DFT results

Al2Pd5Yb in I4/mmm by PBEsol (remark: without LO-TO splitting) → ω_max(Γ) 345 1/cm
Pt3AuY2 in P4mm by SevenNet-0 (machine-learned potential) → arithmetic mean of the Voigt and Reuss shear moduli 24.27 GPa, Hill-averaged Young's modulus 67.90 GPa, elastic stiffness coefficient c11 130.1 GPa, elastic stiffness coefficient c12 97.11 GPa, elastic stiffness coefficient c13 91.22 GPa, elastic stiffness coefficient c33 206.1 GPa
Y4SeO2 in R-3m by PBEsol → elastic stiffness coefficient c33 165.7 GPa, elastic stiffness coefficient c44 45.35 GPa, isotropic Poisson ratio (VRH) 0.274, speed of sound (longitudinal, polycrystalline) 5.315 km/s, isotropic aggregate V_S 2.965 km/s, Debye temperature Θ_D from the average sound velocity 368.9 K
AlPb2TaO6 in Fm-3m by HSE06 (remark: doubtful: it includes the strain energy of another functional's geometry) → E_form -2.27 eV atom⁻¹
C3Si in Imm2 by OFR2 → N(E) within ~0.2 eV of E_F 0.163 states/eV per atom
Cu2USi2 in P4/nmm, biaxially strained by +2% in the (100) plane by PBEsol → c-axis length 9.714 Å, density 9.034 g/cm3, average nearest-neighbor distance 2.468 Å, shortest bond length from U to its first coordination sphere 3.033 Å, longest U bond length in the first coordination shell 3.208 Å, (100) out-of-plane strain -2.061 %
SnGeTe3 in P-31m by HSE06 → computed E_gap 0.00 eV
Pd4Co3Fe3 in P3m1 by vdW-DF2 → net spin moment 1.41 μB per atom
ytterbium(II) iodide in Pnnm, sheared by +5.4% between the [001] and [100] axes by MS2 (remark: 4f levels left out) → median photon energy of the optical transitions 7.187 eV, strain energy 3.078 meV atom⁻¹, shearing stress 0.461 GPa
BiYO4 in I4_1/amd by DD-r2SCANH → computed minimum vertical band gap 2.845 eV
MoW2 in Cmcm by HSE06 → average volume per atom 15.7 A^3/atom
TiHf2S4Se2 in Cm, +1% biaxial (001) strain at constant perpendicular cell length by MACE-MPA-0+D3(BJ) (machine-learned potential) → strain energy 2.189 meV atom⁻¹, mean in-plane stress (negative in compression) 1.600 GPa
Ga5NSb4 in Imm2 by r2SCAN → density 5.739 g/cm3, average nearest-neighbor distance 2.385 Å, unit-cell edge length a 4.134 Å, b 20.82 Å, c-axis length 5.714 Å, average of the 4 shortest interatomic distances from the Sb site 2.641 Å
Sn6AgNi2 in C2/m, biaxially strained by +1.5% in the (001) plane by PBEsol → N(E) within ~0.2 eV of E_F 0.447 states/eV per atom, strain energy 1.905 meV atom⁻¹, mean in-plane stress (negative in compression) 0.923 GPa
AlHBrI in P-3m1 by HSE06+D3(BJ) → average volume per atom 19.1 A^3/atom
alpha-silicon nitride in P31c, sheared by +1.8% between the [0001] and [11-20] axes by DD-r2SCANH → computed minimum vertical band gap 7.223 eV [lab value: unstrained Si3N4 (P31c): optical gap 5.6 eV (powder, diffuse reflectance edge)]